Simulation summary

PdIn3 (P4/mmm) by r2SCAN meta-GGA => cell volume per atom 21.9 Å3/atom
tetragonal Li2CaPH (P4/mmm) by r2SCAN meta-GGA => cell volume per atom 15.1 Å3/atom
monoclinic Sr3Ge2N2 (P21/m) by r2SCAN+rVV10 => cell volume per atom 22.0 Å3/atom; vs observed: volume = 22.34 Å³/atom (diffraction)
cubic PdAsS (P213) by DFT (PBEsol) => cell volume per atom 17.3 Å3/atom; vs observed: volume = 17.56 Å³/atom (diffraction)
tetragonal KUO3F (I4mm) by r2SCAN+rVV10 => cell volume per atom 19.9 Å3/atom
trigonal YGe2OBr3 (P-3m1) by r2SCAN meta-GGA => cell volume per atom 26.5 Å3/atom
Suzuki-type Li6MgBr8 by r2SCAN meta-GGA => cell volume per atom 22.1 Å3/atom
orthorhombic ReGaSi (rhenium gallium silicide) (Cmcm) by r2SCAN+rVV10 => cell volume per atom 13.5 Å3/atom